DFT results

According to RPBE, Fe3Co2Ni (space group No. 123) (remark: doubtful: it includes the strain energy of another functional's geometry) has an enthalpy of formation of -0.03 eV/atom.
At the PBEsol+D3 level, γ-Si3N4 (space group Fd-3m) (remark: doubtful: it includes the strain energy of another functional's geometry) shows an enthalpy of formation of -1.42 eV/atom. In the lab, it shows a formation enthalpy of -776 kJ/mol, or -1.149 eV/atom (powder, oxide melt drop solution calorimetry).
At the PBE level, HfSi3O8 (space group No. 5) shows an enthalpy of formation of -2.76 eV/atom.
At the PET-OMAD-S (machine-learned potential) level, Ca3LaGe8 (space group No. 115) shows an enthalpy of formation of -0.51 eV/atom.
At the PBE level, Ge5HfN8 (space group I-4) (remark: doubtful: it includes the strain energy of another functional's geometry) shows an enthalpy of formation of -0.11 eV/atom.
At the PBE level, LiPTe2 (space group R3m) shows an enthalpy of formation of -0.21 eV/atom.
According to SevenNet-0 (machine-learned potential), NiW2 (space group No. 225) has an enthalpy of formation of 0.54 eV/atom.
At the PBE level, ordered Si0.5Ge2.5Sb4 (space group No. 6) shows an enthalpy of formation of 0.24 eV/atom.